First-principles data

Within HSE, CaPtCuSi2 (space group I-4m2) is found to have a K_0 of 114 GPa.
Within evGW0@r2SCAN, ordered Mg0.5Zn0.5O (space group R3m) (+2.4% biaxial strain parallel to (10-10)) is found to have a theoretical minimum direct energy gap of 3.831 eV. As measured, Mg0.5Zn0.5O (alloy, P63mc) has a band gap of 4.5 eV (film).
Within TPSS, ZrHf2CN2 (space group P3m1) (remark: doubtful: it includes the strain energy of another functional's geometry) is found to have a ΔE_f of -1.6 eV atom⁻¹.
Within GGA-PBEsol, ZrMo2O8 (space group Pmn21) (remark: without LO-TO splitting) is found to have a highest-frequency Γ mode without LO–TO splitting of 998 1/cm.
Within PET-OMat-S (machine-learned potential), AgSbS (space group Pmn2_1) (in the CuSbS lattice) (remark: without LO-TO splitting) is found to have a highest-frequency Γ mode without LO–TO splitting of 350 1/cm.
Within GGA-PBEsol, Cu5Ag (space group P4/mmm) (external pressure of 10 GPa) (remark: without LO-TO splitting) is found to have a highest-frequency Γ mode without LO–TO splitting of 282 1/cm.
Within WC, NiFeZr4 (space group I422) is found to have a mean density of states in a window of roughly ±0.4 eV centred on E_F of 1.153 states/eV per atom.
Within MN12-SX, B4 MgSe (ε_biax = -4.5% in the (10-10) plane, all other strains zero) is found to have a theoretical minimum direct energy gap of 4.052 eV. In experiments on unstrained MgSe (zinc blende, F-43m), the band gap is 4.05 eV (300 K).
Within GGA-PBEsol, Bi2Ca4SrO2 (space group Pmm2) is found to have a ΔE_f of -1.8 eV atom⁻¹.
La2MgN2 (space group I4/mmm) was studied in GGA-PBEsol, where its K_0 equals 93 GPa.
vacancy-ordered double perovskite Rb2SeBr6 was studied in GGA-PBEsol, where its min. optical phonon freq. at Γ (imag. as negative) equals 16.65 1/cm.
Within optB86b-vdW, Sb2S2Te (space group R3m) is found to have a conduction-band effective mass of 1.04 m_e.
AlGaMgSeS2Te (space group P1) (-1.6% biaxial strain parallel to (001)) was studied in LDA, where its energy relative to the unstrained structure equals 1.897 meV per atom and its mean in-plane stress σ_∥ (positive = tensile) equals -0.804 GPa.
Within r²SCAN, PoGa2Se4 (space group I4/m) is found to have an ε(0) of 15.
Within r2SCAN+rVV10, VAlGaInAs4 (space group Pm) is found to have a theoretical energy band gap of 0.3 eV.
chalcopyrite ZnGeSb2 (-1.5% biaxial strain parallel to (001)) was studied in GGA-PBEsol (remark: without LO-TO splitting), where its highest-frequency Γ mode without LO–TO splitting equals 226 1/cm.